Calculated properties

crystal & symmetry & functional & remark & enthalpy of formation [eV/atom] & experimental value \\
\hline
hexagonal SnTi & P6/mmm & TPSS & doubtful & -0.27 & - \\
monoclinic Ca$_{4}$Ir$_{2}$PdPtZn$_{2}$ & Cm & optB88-vdW & doubtful: it includes the strain energy of another functional's geometry & -0.72 & - \\
CsICl2 & P63/mmc & DFT-HSE06 & - & -1.23 & CsICl2 (R-3m): formation enthalpy = -511 kJ/mol, or -1.324 eV/atom (powder, reaction calorimetry with aqueous silver nitrate) \\
cubic AlCoIrZr & F$\bar{4}$3m & DFT-r2SCAN & - & -0.82 & - \\
tetragonal iron platinum (FePt) & P4/nmm & RPA@PBEsol & doubtful: it includes the strain energy of another functional's geometry & -0.20 & FePt (P4/mmm): formation enthalpy = -46 kJ/mol (high-temperature direct synthesis calorimetry) \\
orthorhombic CaMgO$_{8}$Ti$_{4}$ & Amm2 & DFT (LDA) & doubtful: it includes the strain energy of another functional's geometry & -3.32 & - \\
orthorhombic AuSi & Immm & DFT-HSE06 & - & 0.11 & - \\
monoclinic BiF$_{8}$Na$_{5}$ & C2/m & WC & - & -2.70 & - \\
orthorhombic O$_{4}$SiSn & P222$_{1}$ & r2SCAN+rVV10 & - & -2.21 & - \\
cubic BST50 (BaSrTi$_{2}$O$_{6}$) & Fm$\bar{3}$m & RPA@r2SCAN & - & -3.38 & - \\
LiGaS2 & I-42d & DFT-r2SCAN & - & -1.21 & - \\
monoclinic LiNaO$_{4}$Rb$_{2}$Zn$_{2}$ & Cm & r2SCAN+rVV10 & - & -1.58 & - \\
TiMo4AlC2 & P-6m2 & DFT-PBEsol & - & -0.17 & - \\
Na2InGaS4 & I-42m & DFT-r2SCAN & - & -1.08 & - \\
cubic Bi$_{2}$Mg$_{6}$NP & Fm$\bar{3}$m & GAM & - & -0.05 & - \\
monoclinic Ag$_{2}$Cs$_{2}$KP$_{2}$Rb & Pm & AM05 & - & -0.27 & - \\
HgHBr & P1 & SG4 & doubtful: it includes the strain energy of another functional's geometry & -0.25 & - \\
orthorhombic magnesium orthogermanate (Mg$_{2}$GeO$_{4}$) & Fddd & DFT-r2SCAN & - & -2.44 & - \\
rhombohedral strontium aluminum tantalate (Sr$_{2}$AlTaO$_{6}$) & R$\bar{3}$ & DFT-PBEsol & - & -3.17 & - \\
trigonal InSbSn & P3m1 & DFT-PBEsol & - & -0.02 & - \\
ScTiCo4 & F-43m & DFT-PBEsol & - & -0.35 & - \\
trigonal As$_{2}$F$_{2}$HfO$_{6}$ & P$\bar{3}$m1 & SevenNet-0+D3(BJ) (machine-learned potential) & - & -2.07 & - \\
tetragonal AuCa$_{2}$Pt$_{5}$Y$_{4}$ & I4/mmm & optB88-vdW & doubtful: it includes the strain energy of another functional's geometry & -1.17 & - \\
monoclinic FeNi$_{2}$Te$_{4}$ & C2/m & DFT-PBEsol & - & -0.19 & - \\